LC-ωPBE predicts that scandium sesquioxide in P63/mmc, hexagonal has a bulk modulus of 183 GPa. When Sc2O3 (Ia-3) is measured, the bulk modulus is 188 GPa (isothermal).
PET-MAD-S 1.6 (machine-learned potential) gives KVN2 in Fd-3m a bulk modulus of 110 GPa.
MACE-MPA-0 (machine-learned potential) predicts that LiNaO4PTl in I-4, tetragonal has a bulk modulus of 53 GPa.
MACE-MPA-0+D3(BJ) (machine-learned potential) predicts that Hg2NaSb2Tl in P-3m1, trigonal has a bulk modulus of 29 GPa.
DFT-r2SCAN predicts that Mo4N3 in C2/m has a bulk modulus of 333 GPa.
DFT-r2SCAN gives Ir2PtSi2 in P-3m1, trigonal a bulk modulus of 224 GPa.
PET-OMAD-S (machine-learned potential) gives Al3As5B2 in Imm2, orthorhombic a bulk modulus of 86 GPa.
vdW-DF2 predicts that zirconium(IV) selenide in R-3m, rhombohedral has a bulk modulus of 27 GPa.
rVV10 predicts that C9H6FNO3Te in P-1, triclinic has a bulk modulus of 16 GPa.
PET-OMAD-S (machine-learned potential) predicts that YSc2Ga2N5 in R3m has a bulk modulus of 194 GPa.
EAM (force field) predicts that Al3Co4Ni in P4mm, tetragonal (remark: doubtful: it relaxed to a cell whose proportions differ from the given one's by over 8%) has a bulk modulus of 169 GPa.
PET-OMat-S (machine-learned potential) gives Mn4Ni2PdPt in Cmmm, orthorhombic (at 10 GPa) a bulk modulus of 174 GPa.
DFT-PBEsol gives BiGeI6K in P312, trigonal a bulk modulus of 11 GPa.
PET-MAD-S 1.6 (machine-learned potential) gives Sb3N5 in C2/c a bulk modulus of 66 GPa.
DFT-PBEsol predicts that Mo2Al3 in I4/mmm has a bulk modulus of 153 GPa.
MACE-MPA-0 (machine-learned potential) gives CuDyGe2Ni in I-4m2, tetragonal a bulk modulus of 112 GPa.
DFT-PBEsol gives BaPb2Te3 in P-3m1, trigonal a bulk modulus of 40 GPa.
DFT-r2SCAN gives CrPt4AuP in P4/mmm (on the lattice of CrPt4CoP) a bulk modulus of 281 GPa.
PET-OMat-S (machine-learned potential) predicts that FeLuSi in Cmcm, orthorhombic has a bulk modulus of 116 GPa.
DFT-PBEsol predicts that AlInPd2Ta2 in P-4m2, tetragonal has a bulk modulus of 163 GPa.
PET-OMAD-S+D3(BJ) (machine-learned potential) predicts that Al4AsInPSb3 in P1, triclinic (P1 order with 80% unlike pairs) has a bulk modulus of 61 GPa.
DFT-PBEsol gives InAl2 in I4/mmm a bulk modulus of 61 GPa.
DFT-r2SCAN gives AsAu2Ba4P in P2/m, monoclinic a bulk modulus of 27 GPa.
DFT-HSE06 predicts that B3Zr2 in Cmcm, orthorhombic has a bulk modulus of 218 GPa.